First-principles data

ZrTi₃Si₃Ge (Pm, no. 6)
functional: PET-MAD-S 1.6 (machine-learned potential)
remark: without LO-TO splitting
top optical phonon: 428 cm⁻¹

SiBr₄ (C2/c, no. 15), at 8 GPa
functional: r²SCAN+D3(BJ)
volume: 24.0 Å³ per atom
expt.: SiBr4 (P21/c) at ambient pressure: volume 33.91 Å³/atom (147 K, diffraction)

L12 FePd₃ (Pm-3m, no. 221), no spin
functional: DFT (r2SCAN)
volume: 13.8 Å³ per atom

GaTaO₄ (Immm, no. 71)
functional: RS-DDH+SOC
calculated band gap: 4.22 eV
expt.: GaTaO4 (P2/c): band gap 4.61 eV (powder, diffuse reflectance)

Hf₃Mn₃Ru₄Ir₂ (P4/mmm, no. 123)
functional: SevenNet-l3i5 (machine-learned potential)
lowest optical phonon at the zone centre (negative if imaginary): 52.39 cm⁻¹

MgO (P3m1, no. 156), on the lattice of ZnO
functional: DFT-PBEsol
calculated smallest direct gap: 3.535 eV
expt.: unstrained MgO (rock-salt, Fm-3m): band gap 7.8 eV (approximate)

PbMoO₄ (I4₁/amd, no. 141), on the lattice of BaMoO4
functional: DFT-PBEsol
mean electron mass: 0.91 electron masses

YIr₂Ge₂ (P4/nmm, no. 129)
functional: DFT-PBEsol
energy of formation: -0.78 eV per atom

C₁₀H₄As₂S₂ (P2₁/c, no. 14)
functional: rVV10
density of states within about 0.4 eV of the Fermi level: 0.106 states/eV per atom

MgTiO3 (R32), R32 order with 12% unlike pairs
functional: DFT-PBEsol
calculated band gap: 0.65 eV
expt.: MgTiO3 (R-3): band gap 3.7 eV (298 K)

Zn₂GeSn₃O₆ (Cm, no. 8)
functional: DFT-PBEsol
hole mass (harmonic mean over directions): 1.793 m_e

Au₆Cd (R-3, no. 148), at 5 GPa
functional: DFT (r2SCAN)
lattice constant a: 12.18 Å
lattice constant c: 2.848 Å
density: 17.63 g/cm³
mean distance to the nearest neighbour: 2.788 Å
mean distance from the Cd site to its 8 nearest neighbours: 2.864 Å